Simulation summary

zinc telluride (ZnTe) in #181 (+4.5% shear strain between [0001] and [1-100]) was studied in r²SCAN, where its computed smallest direct gap equals 0.971 eV. Measurements on unstrained ZnTe (F-43m) find a band gap of 2.39 eV (2 K).
Within GGA-PBEsol, B$_5$P$_3$AsSb in #160 (+1.8% shear strain between [1-100] and [0001]) (remark: without LO-TO splitting) is found to have a top optical phonon of 803 cm-1.
Hf2CN in I41/amd was studied in r²SCAN, where its energy of formation equals -1.60 eV/atom.
Within PET-OMAD-S (machine-learned potential), Li2PdH6 in Fm-3m is found to have a lowest optical phonon at the zone centre (negative if imaginary) of -385.5 cm⁻¹.
Nb$_2$VMn$_3$ in #123 (+2% biaxial strain in the (110) plane) was studied in r²SCAN, where its strain normal to the (110) plane equals -1.799 %.
RbNaLi$_2$S$_2$ in #99 was studied in GGA-PBEsol, where its bulk modulus equals 25 GPa.
Within r²SCAN, Zr2TaNbGe2 in Immm (-1.5% biaxial strain in the (001) plane) is found to have a volume of 18.2 Å³/atom.
Within AM05, Sc2In2AlN5 in R-3m is found to have a mean electron mass of 0.43 m_e.
Within BEEF-vdW, ZrGa$_2$ in #191 is found to have a volume of 18.1 Å³/atom. Measurements on ZrGa2 (Cmmm) find a volume of 17.69 Å³/atom (diffraction).
Within r²SCAN, InAlO$_3$ in #148 is found to have a lowest optical phonon at the zone centre (negative if imaginary) of 148.4 cm⁻¹, a mean lattice thermal conductivity at 300 K of 13.35 W/(m K), a lattice thermal conductivity across the c axis at 300 K of 12.72 W/(m K), a lattice thermal conductivity along the c axis at 300 K of 14.61 W/(m K) and a mean lattice thermal conductivity at 300 K with a single isotope of each element of 13.37 W/(m K).
CoIr$_3$Ni in #8 was studied in r²SCAN, where its density of states within about 0.4 eV of the Fermi level equals 1.044 states/eV per atom, its spin polarisation near the Fermi level equals -14.27 %, its highest zone-centre vibration of the computed cell equals 231.3 cm⁻¹, its largest spin moment on one atom equals 1.913 μB and its energy of mixing from Ir4Ni and Co4Ni in the I4/m structure equals 11.00 meV/atom.
Fr$_2$K$_2$OCl$_2$ in #139 was studied in optPBE-vdW, where its shear modulus (Hill average) equals 4.56 GPa, its Young's modulus (Hill average) equals 12.46 GPa, its elastic constant C11 equals 36.39 GPa, its elastic constant C12 equals 10.23 GPa and its elastic constant C13 equals 5.57 GPa.
Within GGA-PBEsol, BaCa$_2$As$_2$ in #164 is found to have a computed band gap of 1.33 eV.
Within HSE, Sc$_3$SbGa$_4$O$_{12}$ in #3 is found to have a highest zone-centre vibration of the computed cell of 779.8 cm⁻¹.
SrCdSn$_2$O$_6$ in #146 was studied in HSE (remark: doubtful: it includes the strain energy of another functional's geometry), where its energy of mixing from CdSnO3 and SrSnO3 in the R-3 structure equals -1.465 meV/atom.
TiGeO$_4$ in #119 was studied in r²SCAN (remark: doubtful: two programs disagree under PBEsol), where its mean lattice thermal conductivity at 300 K equals 23.58 W/(m K), its lattice thermal conductivity across the c axis at 300 K equals 26.32 W/(m K), its lattice thermal conductivity along the c axis at 300 K equals 18.09 W/(m K) and its mean lattice thermal conductivity at 300 K with a single isotope of each element equals 24.01 W/(m K).
Within B1WC, La$_5$AgS$_8$ in #216 is found to have a computed band gap of 3.10 eV.
GeSi$_2$ in #164 was studied in r²SCAN, where its lattice constant a equals 3.895 Å, its lattice constant c equals 9.535 Å, its density equals 3.414 g/cm³, its mean distance to the nearest neighbour equals 2.369 Å, its shortest distance from Si to its first shell of neighbours equals 2.343 Å and its longest distance from Si to its first shell of neighbours equals 2.406 Å.
Within HSEsol, Sc$_4$HfTiIr$_6$ in #12 is found to have a computed band gap of 0.00 eV.
La$_4$Pt$_3$O$_8$ in #139 was studied in GGA-PBEsol (remark: without LO-TO splitting), where its top optical phonon equals 604 cm-1.
Within GGA-PBEsol, Ruddlesden-Popper Sr3Fe2O6 in I4/mmm (remark: not the ground state) is found to have a net moment of 0.76 μB/atom.
Pb$_4$SnSe$_2$Te$_3$ in #160 was studied in MACE-MPA-0 (machine-learned potential), where its lowest optical phonon at the zone centre (negative if imaginary) equals 25.97 cm⁻¹.
TiRh$_5$ in #65 (at 15 GPa) was studied in r²SCAN, where its density of states within about 0.2 eV of the Fermi level equals 0.955 states/eV per atom.
Within HSE, Li$_2$ScGaTe$_4$ in #82 (remark: doubtful: it includes the strain energy of another functional's geometry) is found to have an energy of formation of -0.96 eV/atom.